Formula  Symmetry  System  measured  Theory  Volume [Å³/atom]
2H-SiC  P6_3mc  hexagonal wurtzite as starting point  volume = 10.34 Å³/atom (diffraction)  DFT-PBEsol  10.3